{"formula": "CoRbS2O8", "sg": "C2/m, monoclinic", "xc": "r2SCAN", "largest spin moment on one atom [μB]": 3.100}
{"formula": "MnCr3Co2O8", "sg": "R-3m, rhombohedral", "xc": "PBE+U", "largest spin moment on one atom [μB]": 4.060}
{"formula": "Cr2MnO4", "sg": "F-43m, cubic", "case": "+2% biaxial strain parallel to (001), zero out-of-plane strain", "xc": "PBEsol", "largest spin moment on one atom [μB]": 3.867, "energy relative to the unstrained cell [meV/atom]": 10.28, "mean in-plane stress, positive in tension [GPa]": 7.591}
{"formula": "Cr4AlCuS8", "sg": "F-43m, cubic", "case": "(001) in-plane biaxial strain of +1.5%", "xc": "PBE0", "largest spin moment on one atom [μB]": 2.836, "lab value": "unstrained Cr4AlCuS8 (F-43m): ordered moment = 2.2 μB (for Cr, 2 K, powder neutron diffraction)"}
{"formula": "ReMo2S6", "sg": "P3m1, trigonal", "case": "1.5 GPa", "xc": "PBE+D3(BJ)", "remark": "doubtful", "largest spin moment on one atom [μB]": 0.000}
{"formula": "FeLi3B3O7", "sg": "P-1, triclinic", "xc": "r2SCAN", "largest spin moment on one atom [μB]": 3.630}
{"formula": "NiSe", "sg": "R-3m, rhombohedral", "xc": "PBE+U", "largest spin moment on one atom [μB]": 1.514}
{"formula": "Ru2BaSrO6", "sg": "Fm-3m, cubic", "case": "(001) in-plane biaxial strain of -4.5%", "xc": "PBE", "remark": "doubtful", "largest spin moment on one atom [μB]": 0.000}